formula	space group	case	theory	remark	result	experiment
IrCeSi	P2₁3, cubic	-	DFT-r2SCAN	the magnetic order is undecided	maximum local moment m_max 0.92 Bohr magnetons; magnetisation μ_0M 0.00 T; absolute spin polarisation at the Fermi level 0.00 %; ferromagnetic stabilization energy relative to the lowest competing magnetic order -2 meV per magnetic atom	-
AlSi₂₈C₃	I4̄3m, cubic	-	B3LYP	-	formation enthalpy 0.17 eV/atom	-
defect chalcopyrite HgGa2S4	I-4	(100) surface	band alignment in G0W0 (on r2SCAN's bands)	about 0.6 eV less on a face of like energy	IP (G0W0, most stable surface) 8.03 eV; electron affinity χ at the G_0W_0 level 5.00 eV	-
Mo₄AlS₈	F4̄3m, cubic	-	DFT-r2SCAN	-	G 55 GPa; E 138 GPa	-
ZrGeO4	I41/a	-	DFT-r2SCAN	-	crystal density 6.00 g/cm^3; decomposition energy ΔE_d (compound minus competing phases) -12 meV per atom; E_coh per atom 6.26 eV/atom	-
CoSc₃Sb₂	Pnma, orthorhombic	-	DFT-r2SCAN	-	formation enthalpy -0.81 eV/atom	-
chromium orthovanadate-III	-	-	r2SCAN+U	-	average volume per atom 11.5 Å³/atom	volume = 11.38 Å³/atom (diffraction)
Al₅Si(010) surface	Cmmm, orthorhombic	-	DFT-r2SCAN	-	surface formation energy 0.94 J m-2	-